Compound & Space group & System & Functional & Remark & Result & expt. \\
\hline
MnTa$_3$S$_6$ & P6$_3$22 & - & r2SCAN+rVV10 & - & largest local moment 4.10 μ_B; magnetization 0.28 T; abs(P(E$_F$)) 47 %; energy change from FM to the most stable non-FM ordering 20 meV per magnetic atom & - \\
Hg$_2$In$_8$SnSe$_3$S$_{13}$ & R3m & - & r2SCAN+rVV10 & - & formation energy -0.7 eV/atom & - \\
neodymium orthoferrite (NdFeO$_3$) & Pnma & - & r2SCAN+U & 4f levels left out & theoretical minimum vertical gap between the valence and conduction bands 2.69 eV & optical gap 2.06 eV (orthorhombic) \\
NiSiF6 (nickel hexafluorosilicate) & R-3 & - & r2SCAN+U & - & incompressibility 44 GPa & - \\
TiW(PO$_4$)$_3$ & R3c & - & r2SCAN+U & - & formation energy -2.6 eV/atom & - \\
Sr$_4$Ga$_6$O$_{13}$ & I$\bar{4}$3m & - & GGA-PBEsol & - & formation energy -2.3 eV/atom & - \\
Cs$_3$LaThSnS$_6$ & P6$_3$22 & - & r2SCAN+rVV10 & - & incompressibility 41 GPa & - \\
indium(I) bromide (InBr) & Cmcm & - & r2SCAN+rVV10 & - & V/N 31 Å³/atom & volume 32.67 Å³/atom (diffraction) \\
La2Os & Pnma & (001) surface & r²SCAN & - & specific surface energy 0.7 J/m2 & - \\
Rb$_2$BaO$_2$ & R$\bar{3}$m & - & r2SCAN+rVV10 & - & total magnetic moment per atom 0.0 μB per atom & - \\
Sr$_5$Cu$_2$O$_8$(211) & I4/mmm & - & r2SCAN+U & - & specific surface energy 1.1 J/m2 & - \\
Mg$_2$Ni$_3$Pt(023) & Cmcm & - & r²SCAN & - & specific surface energy 1.7 J/m2 & - \\